In the lab, Cu3Pd (P4/mmm) shows a volume of 12.50 Å³/atom (diffraction).
Q: What does DFT-PBEsol give for Cu3Pd (P63/mmc, no. 194)?
A: The volume is 12 Å³/atom.

Task: estimate the r²SCAN+SOC result for HfZr2Cu (P4/mmm) (-0.8% biaxial strain in the (001) plane).
Answer: volume 20 Å³/atom

Task: estimate the vdW-DF2 result for AlRuMg2 (P63/mmc, no. 194).
Answer: volume 18 Å³/atom

Q: What does r²SCAN+SOC give for KRbSb2S4 (C2, no. 5) ((001) in-plane biaxial strain of -0.8%)?
A: The volume is 31 Å³/atom.

Task: estimate the EAM (force field) result for Au3Mo (R-3m, no. 166).
Answer: volume 17 Å³/atom

Task: estimate the PET-MAD-S 1.6 (machine-learned potential) result for Sc2PS (C2/m).
Answer: volume 18 Å³/atom

Task: estimate the BEEF-vdW result for Lu2PbCl2 (R-3m).
Answer: volume 30 Å³/atom

Task: estimate the TM result for GaIn2Sc3 (P4/mmm, no. 123).
Answer: volume 21 Å³/atom